Simulation summary

| Compound | Symmetry | Theory | Isotropic shear modulus [GPa] | Aggregate Young's modulus [GPa] | Poisson's ratio (polycrystalline average) | Elastic modulus C11 [GPa] | Elastic modulus C12 [GPa] | Elastic modulus C13 [GPa] | measured |
|---|---|---|---|---|---|---|---|---|---|
| chalcopyrite CdGeAs2 | I-42d | DFT (PBE) | 27.1 | 69.4 | 0.280 | 79.2 | 39.6 | 41.0 | shear modulus 28 GPa, Young's modulus 76.2 GPa, Poisson's ratio 0.315, C11 98 GPa (single crystal), C12 59.6 GPa (chalcopyrite, single crystal, 290 K, ultrasonic wave velocity), C13 59.7 GPa (tetragonal, single crystal, 298 K) |
| HgIn2Te4 | I-42m, #121 | rVV10 | 12.9 | 33.7 | 0.301 | 39.5 | 26.7 | 21.4 | C11 43.1 GPa (defect stannite, single crystal, 77 K, ultrasonic), C12 25.4 GPa (defect stannite, single crystal, 77 K or room temperature, ultrasonic pulse superposition), C13 21.8 GPa (defect stannite, single crystal, 77 K or room temperature, ultrasonic pulse superposition) |
| KCl | - | BLYP | 8.90 | 22.3 | 0.251 | 32.3 | 6.2 | 6.2 | shear modulus 9.46 GPa (rock salt, single crystal, 298 K, Hill average of single-crystal elastic constants, ultrasonic pulse), Young's modulus 24 GPa (298 K, forged single crystal), Poisson's ratio 0.27 (sylvite), C11 40 GPa (NaCl type, single crystal), C12 6.9 GPa (cubic, single crystal, 298 K, adiabatic) |
| monazite EuPO4 | - | DFT (PBE) | 47.2 | 121 | 0.283 | 199 | 53.7 | 62.3 | shear modulus 62 GPa (polycrystal), Young's modulus 162 GPa (polycrystal) |
| chalcopyrite AgGaSe2 | I-42d | BLYP | 17.7 | 46.5 | 0.313 | 58.7 | 33.8 | 34.0 | C11 80.1 GPa (inelastic neutron scattering), C12 51.6 GPa (inelastic neutron scattering), C13 52.6 GPa (inelastic neutron scattering) |
| rock-salt BaO | - | DFT (PBE) | 35.3 | 90.4 | 0.282 | 116 | 46.0 | 46.0 | shear modulus 36.79 GPa (rock salt, 296 K, adiabatic, Hill average of single-crystal constants, ultrasonic pulse), Poisson's ratio 0.297 (rock salt, 298 K, adiabatic, Hill average of single-crystal constants, ultrasonic pulse), C11 126 GPa, C12 50 GPa |
| rhombohedral Bi2Te3 | R-3m, #166 | DFT-LDA | 24.7 | 61.7 | 0.247 | 79.7 | 20.6 | 29.2 | shear modulus 18 GPa (polycrystal, 300 K, resonant ultrasound), Young's modulus 32.4 GPa (single crystal, bulk, nanoindentation), C11 68.47 GPa (single crystal, 300 K, sound velocity), C12 21.8 GPa (280 K, ultrasound), C13 27.04 GPa (single crystal, 300 K) |
| rock-salt YbSe | Fm-3m, #225 | rev-vdW-DF2 | 42.2 | 101 | 0.199 | 150 | 8.7 | 8.7 | - |
| TiN | - | HSE06 hybrid DFT | 210 | 516 | 0.227 | 649 | 147 | 147 | shear modulus 192 GPa (cubic), Young's modulus 450 GPa (298 K), Poisson's ratio 0.19 (polycrystal, 298 K), C11 625 GPa (cubic), C12 165 GPa (cubic) |
| FeV2O4 | Fd-3m | LAK | 75.0 | 199 | 0.329 | 287 | 148 | 148 | - |
| rock-salt LiCl | Fm-3m | revPBE+D3 | 28.5 | 68.6 | 0.201 | 75.3 | 19.8 | 19.8 | shear modulus 19.26 GPa (rock salt, 295 K, Hill average of measured single-crystal constants, ultrasonic pulse), Young's modulus 47.97 GPa (NaCl structure, polycrystal, 298 K, Voigt-Reuss-Hill average of single-crystal constants, from single-crystal elastic constants), Poisson's ratio 0.248 (NaCl structure, polycrystal, 298 K, Voigt-Reuss-Hill average of single-crystal constants, from single-crystal elastic constants), C11 49.3 GPa (at room temperature, on a single crystal), C12 22.8 GPa (rock-salt, single crystal, 298 K) |
| hercynite (FeAl2O4) | - | optB86b-vdW | 66.6 | 179 | 0.346 | 238 | 171 | 171 | shear modulus 83.95 GPa (spinel, 298 K, Hill average from single-crystal constants, ultrasonic pulse), Poisson's ratio 0.324 (spinel, 298 K, Hill average from single-crystal constants, ultrasonic pulse), C11 266 GPa (hercynite, spinel, single crystal, 298 K), C12 182.5 GPa (hercynite, spinel, single crystal, 298 K) |
| alunite (KAl3(SO4)2(OH)6) | - | PBE+D3 | 51.9 | 122 | 0.178 | 183 | 46.1 | 25.8 | - |
| B2 CoAl | - | revTPSS | 136 | 333 | 0.221 | 340 | 129 | 129 | Young's modulus 294 GPa (B2) |
| rock-salt SrTe | Fm-3m, #225 | BEEF-vdW | 20.0 | 49.3 | 0.232 | 71.0 | 10.5 | 10.5 | - |
| Na3Li(SO4)2·6H2O | R3c, #161 | PBE+D3 | 16.2 | 41.9 | 0.291 | 57.0 | 23.1 | 20.9 | - |
| cubic PbF2 | - | RPBE | 20.6 | 55.1 | 0.338 | 92.7 | 38.7 | 38.7 | shear modulus 22.7 GPa (β), Young's modulus 60.6 GPa (β), Poisson's ratio 0.33 (β), C11 96.1 GPa (at room temperature), C12 47.2 GPa (cubic, single crystal, 300 K) |
| Mn7SiO12 | I41/acd, #142 | B3LYP | 72.9 | 193 | 0.322 | 274 | 123 | 129 | - |
| L12 ScAl3 | - | revPBE+D3 | 86.0 | 200 | 0.160 | 206 | 43.9 | 43.9 | shear modulus 68.4 GPa (polycrystal, ultrasonic pulse echo), Young's modulus 166 GPa (L1_2, 298 K), Poisson's ratio 0.201 |
| Si | - | vdW-DF-cx | 61.8 | 152 | 0.227 | 155 | 61.3 | 61.3 | shear modulus 68.1 GPa (isotropic-solid value), Young's modulus 179 GPa (diamond cubic, 298 K), Poisson's ratio 0.28 (diamond cubic, 300 K, (100) orientation), C11 166 GPa (diamond, ultrasonic wave propagation), C12 64 GPa (cubic, single crystal, 298 K, adiabatic), C13 63.9 GPa (single crystal, literature standard; sample axes, axes 1 and 2 not cube axes) |
| hexagonal TaB2 | - | HSE06 hybrid DFT | 218 | 535 | 0.226 | 646 | 147 | 216 | shear modulus 228 GPa (powder), Young's modulus 478 GPa (ceramic, 298 K, extrapolated to zero porosity) |
| CsCl-type RuAl | - | HSEsol | 122 | 313 | 0.280 | 375 | 167 | 167 | shear modulus 106 GPa (polycrystal, experimental column of Table 8), Young's modulus 267 GPa (B2), Poisson's ratio 0.28 (polycrystal, experimental column of Table 8) |
| rhombohedral V2O3 | - | HSE06+D3 | 99.1 | 261 | 0.317 | 366 | 164 | 180 | shear modulus 81.2 GPa (α-Al2O3 type (trigonal), single crystal, 298 K, Hill average, ultrasonic pulse), Poisson's ratio 0.294 (α-Al2O3 type (trigonal), single crystal, 298 K, Hill average, ultrasonic pulse), C11 265 GPa (high-temperature metallic phase, 298 K), C12 71.5 GPa (high-temperature metallic phase, 298 K), C13 148 GPa (trigonal, single crystal, 293 K, ultrasonic) |
| H-phase Ti2CS | - | BLYP | 118 | 284 | 0.206 | 302 | 87.9 | 86.7 | shear modulus 128 GPa (hexagonal MAX phase, polycrystal, 298 K, sound velocities), Young's modulus 316 GPa (polycrystal), Poisson's ratio 0.16 (ultrasonic pulse-echo sound velocities) |